{"compound": "normal spinel magnesium orthostannate", "system": "at 2.5 GPa", "method": "PBEsol", "remark": "without LO-TO splitting", "maximum zone-center phonon frequency (no LO-TO splitting) [1/cm]": 714}
{"compound": "TiMoAl2", "space_group": "#47", "method": "EAM (force field)", "remark": "without LO-TO splitting", "maximum zone-center phonon frequency (no LO-TO splitting) [1/cm]": 276}
{"compound": "Al2PAs", "space_group": "#31", "method": "PBE+D3(BJ)", "remark": "without LO-TO splitting", "maximum zone-center phonon frequency (no LO-TO splitting) [1/cm]": 436}
{"compound": "arsenic telluride (As2Te3)", "space_group": "#12", "method": "PBE+D3(BJ)", "remark": "without LO-TO splitting", "maximum zone-center phonon frequency (no LO-TO splitting) [1/cm]": 191, "lab value": "highest zone-centre phonon 200 cm⁻¹ (alpha, monoclinic, powder, 300 K, Raman spectroscopy)"}